DD-RSH-CAM gives zinc-blende BeSe in F-43m (+1.6% biaxial strain in the (110) plane) a theoretical minimum direct band gap of 5.471 eV. As measured, unstrained BeSe (zincblende, F-43m) has a smallest direct gap of 5.5 eV (direct gap at zone centre).
HSE06 gives Nb₃LiO₈ in Cm (P = 4 GPa) a theoretical minimum direct band gap of 3.986 eV. In the lab, Nb3LiO8 (P21/c) at ambient pressure shows a band gap of 3.89 eV (powder, optical absorption edge).
LDA gives K2PbGeBr6 in R3 (at 3 GPa) (remark: doubtful: it relaxed to a cell whose proportions differ from the given one's by over 8%) a theoretical minimum direct band gap of 2.339 eV.
HSEsol gives GaLiSeS in I2₁2₁2₁ (+0.75% (001) biaxial strain) a theoretical minimum direct band gap of 3.666 eV, an E_strained − E_unstrained of 0.324 meV atom⁻¹ and a half-trace of the in-plane stress tensor (compression negative) of 0.322 GPa.